HfZrMoTiO₈ in P222, +1.6% uniaxial strain parallel to [010]
functional: HSE06 hybrid DFT
unit-cell edge length a: 4.908 angstrom
b: 5.140 angstrom
lattice parameter c: 5.042 angstrom
D_calc: 7.071 g/cc
average distance from each atom to its closest neighbor: 1.954 angstrom
shortest O–X distance (X in the first shell): 1.865 angstrom

CsMg₃ZnPAs₂ in Pmm2, biaxially strained by -1% in the (010) plane
functional: r2SCAN meta-GGA
unit-cell edge length a: 4.233 angstrom
b: 4.445 angstrom
lattice parameter c: 10.58 angstrom
D_calc: 3.772 g/cc
average distance from each atom to its closest neighbor: 2.719 angstrom
shortest Zn–X distance (X in the first shell): 2.475 angstrom

Nb₈Mn in Fmmm, under an applied pressure of 4 GPa
functional: r2SCAN meta-GGA
unit-cell edge length a: 4.572 angstrom
b: 9.717 angstrom
lattice parameter c: 13.62 angstrom
D_calc: 8.763 g/cc
average distance from each atom to its closest neighbor: 2.717 angstrom
mean Mn-site bond distance (CN = 8): 2.735 angstrom

C₇H₁₂Cl₆N₆O₆ in C2, under an applied pressure of 3 GPa
functional: r2SCAN+D3(BJ)
unit-cell edge length a: 16.07 angstrom
b: 8.365 angstrom
lattice parameter c: 5.735 angstrom
D_calc: 2.118 g/cc
average distance from each atom to its closest neighbor: 1.234 angstrom
shortest C–X distance (X in the first shell): 1.236 angstrom
lab value: C7H12Cl6N6O6 (C2): a = 17.865, b = 8.465, c = 6.117 Å (single crystal, 295 K, single-crystal X-ray diffraction, on the paper's own axes)